First-principles data

MnSi (#221) / PET-OMat-S (machine-learned potential) / volume: 11.0 A^3/atom [expt.: MnSi (P213): volume 11.82 Å³/atom (diffraction)]
CH$_8$N$_4$O$_4$S (#2), under an applied pressure of 2 GPa / rVV10 / volume: 8.0 A^3/atom
Bi$_4$In$_2$CuNi (#156) / PET-OMat-S (machine-learned potential) / volume: 26.6 A^3/atom
MgCu4Sn (F-43m), -0.75% uniaxial strain along [001] / PBEsol / volume: 14.1 A^3/atom
VNb$_2$Ta$_3$As$_3$P$_3$ (#5) / r2SCAN / volume: 16.3 A^3/atom
Hf3GeO8 (Cmmm) / SevenNet-0 (machine-learned potential) / volume: 10.6 A^3/atom
Ti$_2$PSb (#194) / optB88-vdW / volume: 18.4 A^3/atom
SnPbMgTe$_3$ (#156), -3% axial strain in the [0001] direction / PET-OMat-S (machine-learned potential) / volume: 31.4 A^3/atom